First-principles data

[r2SCAN meta-GGA] GdCu2In [Fm-3m]: density = 9.08 g/cm^3, energy relative to competing phases = 42 meV atom⁻¹, cohesive energy (E_coh) = 3.88 eV per atom, density of states at the Fermi level = 0.35 per eV per atom
[B3LYP] SnTi₂O₆ [P3̄1m]: net spin moment = 0.00 μB per atom
[r2SCAN meta-GGA] MnIr8 [I4/mmm]: V/N = 14.1 Å³ per atom
[DFT (PBEsol)] InCu₃ [P6₃/mmc]: bulk modulus = 129 GPa
[DFT (PBEsol)] Be₂RhNi [Fm3̄m]: ρ(300 K) = 3.8 uOhm cm
[r2SCAN meta-GGA] VNbO₅ [Cc]: G-modulus = 32 GPa, modulus of elasticity in tension = 78 GPa
[Boltzmann equation in r2SCAN, with Cs's mass set to 23] Ga₃FeCs₄S₈ [P1], temperature: 300, mass of: Cs, mass: 23.0: mean fractional linewidth ⟨Γ/ω⟩ at T = 300 K from the phonon BTE (r2SCAN, one element assigned a different mass) = 4.40 %, wave-like tunneling fraction of the lattice thermal conductivity at 300 K from the Boltzmann transport equation in r2SCAN with the mass of one element altered = 14.00 %, four-phonon scattering fraction for heat-carrying modes at 300 K from the Boltzmann transport equation with r2SCAN and an altered atomic mass for one element = 18.0 %, phonon mean free path at 50% cumulative lattice thermal conductivity at 300 K (BTE, r2SCAN, one element's mass changed) = 6.9 nm
[Meep, on r2SCAN] PtCdBi [F-43m], gap: HSE06, wavelength: 193, period: 100, width: 30, height: 150: extinction ratio of the wire grid at 193 nm = 12.4 dB, WGP transmittance at 193 nm = 27 %
[r2SCAN meta-GGA] Ti₅Ge₃ [P6₃/mcm]: E_form = -0.75 eV per atom [measured: formation enthalpy = -558 kJ/mol (give or take 0.052, by the third law with an estimated entropy, at 298 K, by Knudsen effusion mass spectrometry)]
[r2SCAN meta-GGA] GaMgAgSe₃ [Cm]: E_form = -0.82 eV per atom
[r2SCAN+U] SnCr₂TeO₈ [Cmmm]: maximum local moment m_max = 2.42 μ_B, spontaneous magnetization = 0.00 T, energetic preference for ferromagnetism over the lowest-lying alternative ordering = -7 meV per magnetic atom
[r2SCAN meta-GGA] GaKTe₂ [I4̄2d]: net spin moment = 0.00 μB per atom
[Boltzmann equation in the hybrid HSE06] CrMgBaF₇ [P2₁/c]: ratio of coherences' conductivity κC to total lattice thermal conductivity at 300 K (Boltzmann equation, HSE06) = 26.00 %, mean frequency-normalised phonon linewidth at 300 K from HSE06 Boltzmann transport = 2.80 %
[r2SCAN meta-GGA] CuGe₁₂Si₁₆P₃ [P1]: calculated Eg^dir = 0.43 eV
[ensemble Monte Carlo (on r2SCAN's valleys corrected by HSE06, with an input set by hand)] tetragonal silver gallium disulfide, bands: hse06, direction: fastest, kelvin: 300, field: 100, length: 50, deformation: 1.5 (remark: with an input chosen by hand): electron vd,max = 1.828 10⁷ cm/s, electric field to reach 90% of the maximum electron drift velocity = 39 kV/cm, field Ep at the maximum of the electron velocity-field characteristic = 54 kV/cm, electron velocity roll-off from the peak field Ep to 2E_p = 32 %, electron drift velocity at 100 kV/cm = 1.33 10⁷ cm/s, average energy per electron in an electric field of 100 kV/cm = 0.738 eV
[strained cells' stresses (r2SCAN)] ZnMg₅O₆ [C2/m]: longitudinal modulus CL as entered in AMSET = 333 GPa
[r2SCAN meta-GGA] pyrochlore V₂Lu₂O₇ [Fd3̄m], (110)-oriented surface: surface formation energy = 1.14 J/m2
[DFT (PBEsol)] MnBa₂S₃ [Pnma], temperature: 300: four-phonon scattering fraction for heat-carrying phonons at 300 K (BTE, PBEsol) = 5.8 %, phonon mean free path at 50% cumulative lattice thermal conductivity at 300 K (BTE, PBEsol) = 36.7 nm
[r2SCAN+rVV10] Sr2CuGeSi2 [Fmmm]: E_form = -0.58 eV per atom
[r2SCAN meta-GGA] BeZnGe₂N₄ [I4̄]: density = 5.59 g/cm^3, energy relative to competing phases = 38 meV atom⁻¹, cohesive energy (E_coh) = 4.54 eV per atom
[r2SCAN+rVV10] MoNb₄Ba₇O₂₀ [P3m1]: net spin moment = 0.00 μB per atom
[r2SCAN meta-GGA] A15 Nb₃Si [Pm3̄n], (100)-oriented surface: surface formation energy = 2.27 J/m2
[HSE06 hybrid DFT] Al₂Mg₃Se₆ [R3̄m]: calculated band-gap energy = 2.14 eV
[r2SCAN with the coupling to phonons] RuZr₃ [I4̄2m], spin-orbit: if heavy: Sommerfeld coefficient γ (r2SCAN, SOC-corrected where applicable) = 24.79 mJ/(mol K²)